First-principles data

Ba5Ca (P-62m), (10-10) surface, 19.1 Å film / PBEsol (remark: doubtful: the cells may differ in a second way, such as a distortion that only some of them made, so their differences needn't come from the stated change) / density of states within about 0.2 eV of the Fermi level 1.666 states/eV per atom
Hg3STe2 (#44), (100) facet, 4.5 Å film / HSE06 / electron affinity 3.64 eV
Ba3InSe4Cl (#140), point defect Va_Ba[0] (9-fold site), 36-atom cell, from the pure elements / r2SCAN+rVV10 / formation energy 7.10 eV
Zn2VO4 (C2/m) / PBEsol / lattice constant a 10.77 Å / lattice constant b 3.028 Å / lattice constant c 5.080 Å / density 5.221 g/cm³ / mean distance to the nearest neighbour 1.886 Å / β of the conventional cell 109.4 °; vs experiment: Zn2VO4 (Fd-3m): density = 5200 kg/m³, or 5.2 g/cm³
RhPt2B (#59), (100) facet, 8.3 Å film / HSE06 (remark: doubtful: the cells may differ in a second way, such as a distortion that only some of them made, so their differences needn't come from the stated change) / density of states within about 0.2 eV of the Fermi level 0.463 states/eV per atom
La4CoTe2 (I4/mmm) / PET-OMat-S (machine-learned potential) / bulk modulus 43 GPa
SrCu2SiS4 (#121) / PBEsol / calculated band gap 1.32 eV; vs experiment: SrCu2SiS4 (P3121): band gap = 3.04 eV (powder, 295 K, diffuse reflectance)
ScSbSe3 (#160), two-dimensional crystal, 1 layer / r2SCAN+D3(BJ) (remark: doubtful) / electron affinity 5.11 eV